{"compound": "ordered Hf0.5Ti0.5Te2", "space_group": "P2/m, no. 10", "method": "GAM", "calculated band gap [eV]": 0.00}
{"compound": "CuAgZnBr4", "space_group": "P1", "system": "P1 order with 67% unlike pairs", "method": "LDA", "calculated band gap [eV]": 1.20}
{"compound": "ordered CaS0.8Se0.2", "space_group": "C2/m, no. 12", "system": "+1.5% [001]/[010] shear strain", "method": "HSE06", "calculated band gap [eV]": 3.25}
{"compound": "aluminum gallium phosphide (Al2GaP3)", "space_group": "Immm, no. 71", "method": "HSE06", "calculated band gap [eV]": 0.00}
{"compound": "ordered Rb2Zr0.5Ti0.5As2", "space_group": "I222, no. 23", "system": "same cell size and shape as Rb4ZrTiSb4", "method": "HSE06", "calculated band gap [eV]": 1.16}
{"compound": "V7Ni intermetallic", "space_group": "I4/mmm, no. 139", "method": "rSCAN", "calculated band gap [eV]": 0.00}
{"compound": "TlSe-type InGaSe2", "space_group": "I4/mcm", "system": "+3.6% biaxial strain in the (001) plane, other dimensions held", "method": "HSE06", "calculated band gap [eV]": 0.40}
{"compound": "RhSn2 intermetallic", "space_group": "Cmce, no. 64", "system": "+2% (010) biaxial strain, out-of-plane dimension fixed", "method": "PBEsol", "calculated band gap [eV]": 0.00, "experiment": "unstrained RhSn2 (C16, I4/mcm): band gap = 0 eV (a metal, no gap)"}
{"compound": "ZnGa2GeN4", "space_group": "I-42m, no. 121", "method": "HSE06", "calculated band gap [eV]": 3.04, "experiment": "ZnGa2GeN4 (alloy, P63mc): band gap = 3.02 eV"}
{"compound": "strontium zirconium titanium oxide (SrZrTi2O7)", "space_group": "C2, no. 5", "method": "B1WC", "calculated band gap [eV]": 5.47}
{"compound": "SbNS2Cl6", "space_group": "Immm, no. 71", "system": "pressurized to 2 GPa", "method": "DD-RSH-CAM", "calculated band gap [eV]": 3.48}
{"compound": "TaNbRuCo3", "space_group": "R3m", "system": "+2.4% biaxial strain in the (11-20) plane", "method": "PBEsol", "calculated band gap [eV]": 0.00}
{"compound": "strontium vanadium oxide (Sr4V3O10)", "space_group": "I4/mmm, no. 139", "method": "r²SCAN", "remark": "not the ground state", "calculated band gap [eV]": 0.00}
{"compound": "ZnAuAg3 intermetallic", "space_group": "Cm, no. 8", "method": "HSEsol", "calculated band gap [eV]": 0.00}
{"compound": "C2H2BClF3N", "space_group": "P-1", "system": "at 1.5 GPa", "method": "rev-vdW-DF2", "calculated band gap [eV]": 4.51}
{"compound": "ordered Mg0.5Hg0.25Cd0.25Te", "space_group": "P3m1, no. 156", "method": "LDA (VWN)", "calculated band gap [eV]": 0.43}
{"compound": "Cd4SnS4Te", "space_group": "R3m, no. 160", "method": "rVV10", "calculated band gap [eV]": 0.00}
{"compound": "barium tin telluride (BaSn2Te3)", "space_group": "P-3m1, no. 164", "system": "P-3m1-ordered, unlike-pair fraction 17%", "method": "HSE06", "calculated band gap [eV]": 0.79}
{"compound": "Zn3SeTe2", "space_group": "C222, no. 21", "method": "AM05", "calculated band gap [eV]": 0.25}
{"compound": "Co2PtNi", "space_group": "P4/mmm", "method": "SOGGA11", "calculated band gap [eV]": 0.00}
{"compound": "NbW2 intermetallic", "space_group": "Fd-3m, no. 227", "method": "r2SCAN+rVV10", "calculated band gap [eV]": 0.00}
{"compound": "C10H24P2O4", "space_group": "C2/m, no. 12", "system": "uniaxial strain ε = +1% along [001]", "method": "RS-DDH", "calculated band gap [eV]": 6.82}
{"compound": "TiCoNiAl", "space_group": "F-43m", "method": "optB86b-vdW", "calculated band gap [eV]": 0.00}
{"compound": "La3BiSe2", "space_group": "P-3m1", "system": "at 1.5 GPa", "method": "HSE06", "calculated band gap [eV]": 0.00}